DFT results

* ScNb$_2$MoC$_3$H in R3m: PBEsol rigidity modulus 135 GPa, modulus of elasticity 342 GPa
* Cu$_3$GeS$_4$ in P$\bar{4}$3m: r2SCAN+rVV10 rigidity modulus 11 GPa, modulus of elasticity 29 GPa
* SiOSe in I2$_1$2$_1$2$_1$: r2SCAN+rVV10 rigidity modulus 29 GPa, modulus of elasticity 68 GPa
* PbBi$_2$Te$_4$ in C2/c: r2SCAN+rVV10 rigidity modulus 18 GPa, modulus of elasticity 44 GPa
* CrTaO$_4$ (chromium(III) tantalate) in Pmc2$_1$: r2SCAN+U rigidity modulus 66 GPa, modulus of elasticity 167 GPa [experiment: CrTaO4 (alloy, P42/mnm): shear modulus 107 GPa, Young's modulus 268 GPa]
* La3Mg2P2Se2 in R-3m: r2SCAN+rVV10 rigidity modulus 43 GPa, modulus of elasticity 108 GPa
* MoO$_3$ (molybdic oxide) in P2/c: r2SCAN rigidity modulus 41 GPa, modulus of elasticity 87 GPa
* RuPo2 in Pnnm: r2SCAN rigidity modulus 57 GPa, modulus of elasticity 142 GPa